RbMgPO4·6H2O (Pmn21): calculated and measured properties

### Volume
| source | value | notes |
|---|---|---|
| r2SCAN+rVV10 | 9.24 Å³/atom | calculated |
| lab | 9.68 Å³/atom | 293 K, diffraction |